Calculated properties

Task: estimate the r²SCAN+rVV10 result for Na$_{2}$Si$_{2}$S$_{5}$ (Cmcm, no. 63).
Answer: bulk modulus 24 GPa

Task: estimate the r2SCAN meta-GGA result for BaGdPd2P2 (P63/mmc).
Answer: formation energy -1.23 eV/atom

Task: estimate the r²SCAN+rVV10 result for In$_{2}$GeSe (I$\bar{4}$2d, no. 122).
Answer: density 5.42 g/cm³, energy above competing phases 13 meV/atom and cohesive energy 3.32 eV/atom

Task: estimate the r2SCAN meta-GGA result for SnGeO4 (I-4).
Answer: density 3.76 g/cm³, energy above competing phases 260 meV/atom and cohesive energy 4.67 eV/atom

Task: estimate the r2SCAN meta-GGA result for a (011) slab of MnP-type iridium monosilicide (Pnma, no. 62).
Answer: surface energy 1.67 J/m2

Q: What does DFT (PBEsol) give for Sc$_{3}$Sb$_{2}$Se (Immm, no. 71) (wavelength: 555, thickness: 200)?
A: The least plasma energy over polarisations is 3.44 eV, the ratio of the second-greatest to the greatest of the three principal plasma energies is 1, the reflectance at 555 nm is 43 %, the plasmonic quality −ε1/ε2 at 555 nm is 0.00, the lightness L* is 71.4 and the redness a* is 1.

Q: What does Boltzmann equation in r²SCAN+U give for 3R-copper(I) ferrite (remark: without scattering by spins)?
A: The ratio of the best direction's lattice thermal conductivity to the worst's at 300 K by the Boltzmann equation in r2SCAN+U is 2.01, the lattice thermal conductivity in its worst direction at 300 K by the Boltzmann equation in r2SCAN+U is 16.91 W/(m K) and the mean lattice thermal conductivity in r2SCAN+U at 300 K is 22.59 W/(m K).
As measured, CuFeO2 (R-3m) has a thermal conductivity of 8.6 W/(m K) (301 K).

Q: What does r2SCAN meta-GGA give for Sr$_{2}$Pt$_{3}$ (Cmce, no. 64)?
A: The bulk modulus is 90 GPa.

Q: What does HSE06 hybrid DFT give for C2A (Ima2, no. 46) (temperature: 300)?
A: The lattice thermal conductivity along c at 300 K by the Boltzmann equation in HSE06 is 5.62 W/(m K).

Q: What does r2SCAN meta-GGA give for Y$_{2}$CoIn$_{8}$ (P4/mmm, no. 123)?
A: The formation energy is -0.39 eV/atom.

Q: What does r2SCAN meta-GGA give for Tc$_{3}$Co (P6$_{3}$/mmc, no. 194)?
A: The volume is 13.2 Å³/atom.

Q: What does r2SCAN meta-GGA give for a (11$\bar{2}$2) slab of YAu$_{2}$Zn$_{3}$ (P6/mmm, no. 191)?
A: The surface energy is 1.29 J/m2.

Q: What does HSE06 hybrid DFT give for CdIn$_{4}$P$_{4}$Se (R3m, no. 160)?
A: The volume is 26.3 Å³/atom.

Q: What does DFT (PBEsol) give for a (116) slab of SrRh$_{2}$P$_{2}$ (I4/mmm, no. 139)?
A: The surface energy is 0.97 J/m2.

Task: estimate the r2SCAN meta-GGA result for Sc$_{6}$FeSb$_{2}$ (P$\bar{6}$2m, no. 189).
Answer: density 4.73 g/cm³, energy above competing phases 19 meV/atom, cohesive energy 4.38 eV/atom and states at Fermi level 0.65 per eV per atom

Q: What does HSE06 hybrid DFT give for PrZnSbO (P4/nmm, no. 129)?
A: The lattice thermal conductivity in its best direction at 300 K by the Boltzmann equation in HSE06 is 4.20 W/(m K).

Task: estimate the linear response in r²SCAN result for Ba$_{5}$YO$_{6}$ (C2/m, no. 12).
Answer: electron-phonon coupling λ in r2SCAN, with any correction for spin-orbit coupling 0.31

Task: estimate the r2SCAN meta-GGA result for NdMgGa (P-62m) (remark: only rough, in a semimetal).
Answer: ratio of the second-greatest to the greatest of the three principal plasma energies 0.56

Q: What does r2SCAN meta-GGA give for Mg$_{7}$SiN$_{6}$ (Ibam, no. 72)?
A: The lattice thermal conductivity in its best direction at 300 K by the Boltzmann equation in r2SCAN is 8.91 W/(m K).

Q: What does Boltzmann equation in r²SCAN+U give for MgVO$_{3}$ (Cmcm, no. 63) (remark: without scattering by spins)?
A: The ratio of the best direction's lattice thermal conductivity to the worst's at 300 K by the Boltzmann equation in r2SCAN+U is 1.36, the lattice thermal conductivity in r2SCAN+U at 300 K in the worst direction is 10.6 W/(m K) and the mean lattice thermal conductivity at 300 K by the Boltzmann equation in r2SCAN+U is 13.00 W/(m K).

Task: estimate the r2SCAN meta-GGA result for stannite CuZn2GaSe4 (I-42m).
Answer: lattice thermal conductivity in its best direction at 300 K by the Boltzmann equation in r2SCAN 9.94 W/(m K)

Q: What does phonons at Γ and the response to a field (r²SCAN+rVV10) give for hexagonal zinc telluride (P6$_{3}$mc, no. 186) (temperature: 600, bands: hse06, carriers: holes, doping: 19)?
A: The static permittivity, as AMSET was given it is 10.0 and the polar phonon's effective energy is 26 meV.

Q: What does r2SCAN meta-GGA give for LaPr$_{3}$Al$_{4}$O$_{12}$ (R32, no. 155)?
A: The shear modulus is 119 GPa and the Young's modulus is 299 GPa.

Q: What does r2SCAN meta-GGA give for MnCoSi$_{2}$ (P2$_{1}$, no. 4)?
A: The shear modulus is 114 GPa and the Young's modulus is 288 GPa.